Calculated properties

At the DFT-r2SCAN level, an ordered Sr0.25Ca0.75O(100) slab (space group Pm-3m, No. 221) (remark: with the H2O split) shows an energy change upon H2O adsorption on a metal or metalloid ion of -1.21 eV and a cation-site adsorption energy of H2O relative to that of NH3 of -0.66 eV.
According to G0W0 from r2SCAN, InGaSe2 (space group P3m1) has a one-shot GW band gap of 1.48 eV.
According to DFT-r2SCAN, Sr2Co2O5 (strontium cobalt oxide) (space group Cc, No. 9) has a volume of 13.3 Å^3/atom. Experiment gives Sr2Co2O5 (Ima2) a volume of 13.36 Å³/atom (diffraction).
At the DFT-r2SCAN level, Ti4Ni4Si7 (space group I4/mmm) shows a magnetization M of 0.00 μB per atom.
At the r2SCAN+rVV10 level, Y2Sc2O (yttrium scandium oxide) (space group P4/mmm, No. 123) shows a magnetization M of 0.00 μB per atom.
At the r2SCANh level, PrSc24In7S48 (praseodymium scandium indium sulfide) (space group R3, No. 146) (remark: 4f levels left out) shows a calculated band gap of 2.37 eV.
According to r2SCAN+rVV10, intermetallic LaScGa (space group P4/nmm, No. 129) has a magnetization M of 0.33 μB per atom.
According to DFT-r2SCAN, Nb3Te (niobium telluride) (space group P4/nmm, No. 129) has a shear elastic modulus of 23 GPa and a modulus of elasticity of 60 GPa.
According to an optimally tuned hybrid (PBE-based, with a spin-orbit correction), tetragonal SrHfO3 (space group I4/mcm) has a calculated difference between the minimum direct gap and the fundamental gap with the optimally tuned hybrid functional of 0.00 eV.
According to DFT-r2SCAN, an O interstitial defect in palladosilicide (Pd2Si) (remark: with the framework broken) has an Eb of one added O atom of 0.83 eV.
At the DFT-HSE06 level, Ca3Cu12CdSn16O48 (space group Fm-3, No. 202) (remark: the magnetic order is undecided) shows a maximum on-site magnetic moment of 0.74 μ_B, a Js of 0.16 T and an energy of the lowest non-ferromagnetic order relative to the ferromagnetic state of 0.0 meV per magnetic atom.
According to DFT-HSE06, NaYI4 (sodium yttrium iodide) (space group P2/m, No. 10) has a calculated minimum direct energy gap of 3.36 eV.
According to r2SCAN+rVV10, a scheelite-type BaMoO4(001) slab has a cation-site adsorption energy of CO relative to that of H2O of 0.48 eV, an energy change upon CO adsorption on a metal or metalloid ion of -0.32 eV and an energy change upon H2O adsorption on a metal or metalloid ion of -0.79 eV.
At the DFT-r2SCAN level, LiAlSiO4 (space group I-4, No. 82) shows a calculated band gap of 6.09 eV.
According to DFT-r2SCAN, Cs2SiSe4 (space group C2/m, No. 12) has a volume of 36.5 Å^3/atom. As measured, it has a volume of 35.12 Å³/atom (298 K, diffraction).
According to DFT-r2SCAN, Zn5In2Te8 (zinc indium telluride) (space group I-4m2, No. 119) has a volume of 31.2 Å^3/atom.